[r²SCAN] trigonal In3BN2P2 (P3m1), at 6 GPa: a-axis length = 3.517 Å, cell length c = 12.10 Å, ρ_calc = 5.702 g/cc, average nearest-neighbor distance = 2.019 Å, shortest B–neighbor distance in the first coordination shell = 1.534 Å, longest B bond length in the first coordination shell = 1.534 Å
[rev-vdW-DF2] C3Se8 (P-1): V/N = 23 Å³/atom
[MGGAC] hexagonal Bi5Ta3In (P6/mmm), -3% biaxial strain in the (10-10) plane: mean density of states in a window of roughly ±0.2 eV centred on EF = 0.514 states/eV per atom
[GGA-PBEsol] tetragonal MnCdGe (P4/nmm): magnetic moment per atom = 0.0 μB per atom
[HISS] tetragonal Mg3Cr (I4/mmm): calculated band-gap energy = 0.0 eV
[GGA-PBEsol] tetragonal PbCs2F2Br4 (I4/mmm), on the lattice of Cs2PbF2Cl4 (remark: doubtful): hole effective mass mh* harmonically averaged over directions = 0.800 mₑ
[optB86b-vdW] CrRu2ZnGa (Pmmn): mean density of states in a window of roughly ±0.4 eV centred on EF = 0.560 states/eV per atom, spin polarization near the Fermi level = 44.82 %, maximum local spin moment = 1.284 μ_B
[HSE] TlPbGeO3F (P-6m2): V/N = 20 Å³/atom
[GGA-PBEsol] AlIn2GaP3Sb (Pm), +1.6% biaxial strain in the (001) plane: V/N = 25 Å³/atom
[GGA-PBEsol] RbMgAgTe2 (I-4m2) (remark: doubtful): hole effective mass mh* harmonically averaged over directions = 0.986 mₑ
[r²SCAN] triclinic C4H5N3O5 (P-1), at 2 GPa (remark: doubtful): me* = 4.83 mₑ
[r²SCAN] B4SbAs3 (P-43m): ν_VRH = 0.145, Vickers hardness HV from an empirical formula = 18.19 GPa, isotropic aggregate VP = 7.282 km s⁻¹, polycrystalline shear wave velocity = 4.693 km s⁻¹, Debye temperature from elastic constants = 624.9 K
[SevenNet-0 (machine-learned potential)] Ru4Zn3Sn (I4/mmm) (remark: without LO-TO splitting): highest optical phonon frequency at Γ = 205 1/cm
[MACE-MPA-0 (machine-learned potential)] tetragonal GaPd4Pt4 (I4/mmm): lowest optical phonon frequency at Γ (imaginary shown as negative) = 80.56 1/cm
[rVV10] monoclinic C6H3F3 (C2/c): V/N = 11 Å³/atom [expt.: volume 11.65 Å³/atom (233 K, diffraction)]
[r²SCAN] Co3Au3Sn2 (Pm), +2% uniaxial strain along [010], other dimensions held: magnetic moment per atom = 0.0 μB per atom
[GGA-PBEsol] Rb2NaTa3S9 (P-3m1): V/N = 22 Å³/atom
[GFN1-xTB (tight binding)] Ti4O5 (I4/m), +3% uniaxial strain along [001]: V/N = 10 Å³/atom
[DFT-LDA] rhombohedral MnBa2B2O6 (R-3m) (remark: not the ground state): calculated band-gap energy = 1.6 eV
[HSE] tetragonal antimony(III,V) oxide (SbO2) (I4_1/amd), on the lattice of BiO2: mean density of states in a window of roughly ±0.2 eV centred on EF = 0.132 states/eV per atom
[PET-OMat-S (machine-learned potential)] tetragonal Ga4CoRu3La2 (P-4m2): enthalpy of formation = -0.4 eV per atom
[TM] SrReF6 (R-3m), on the lattice of BaReF6: calculated band-gap energy = 1.9 eV
[r²SCAN] orthorhombic BiYLa2Te2 (Imm2), +2.4% uniaxial strain along [001]: a-axis length = 4.475 Å, b lattice parameter = 6.459 Å, cell length c = 14.00 Å, ρ_calc = 6.819 g/cc, average nearest-neighbor distance = 3.187 Å, shortest Te–neighbor distance in the first coordination shell = 3.155 Å
[PET-OMat-S (machine-learned potential)] rhombohedral YKCl2Br2 (R3m): V/N = 32 Å³/atom
[GFN1-xTB (tight binding)] orthorhombic ordered In0.8Al0.2P0.8Sb0.2 (Imm2): V/N = 26 Å³/atom
[HSE] TiTa5Ge3 (R3), +0.8% biaxial strain in the (0001) plane: V/N = 18 Å³/atom
[HSE06+D3(BJ)] monoclinic Nb2Te9 (C2/c): calculated band-gap energy = 0.9 eV
[HSE] triclinic WZn2MnO6 (P1), spins up-up-down: calculated band-gap energy = 2.3 eV
[HSE] double perovskite YbNaCs2Cl6, +2.4% biaxial strain in the (001) plane, other dimensions held (remark: 4f levels left out): calculated direct gap Eg,dir = 6.584 eV, ΔE vs. the undeformed cell = 3.996 meV/atom, avg. in-plane stress (+ = tension) = 0.934 GPa
[HSE] orthorhombic GaAu2Mn (Pmmm) (remark: doubtful: it includes the strain energy of another functional's geometry): enthalpy of formation = -0.2 eV per atom
[HSE] orthorhombic NiZrSi3 (Cmmm): Debye temperature from elastic constants = 602.0 K
[HSE06+D3] monoclinic C2N2O6S2 (C2/c): V/N = 13 Å³/atom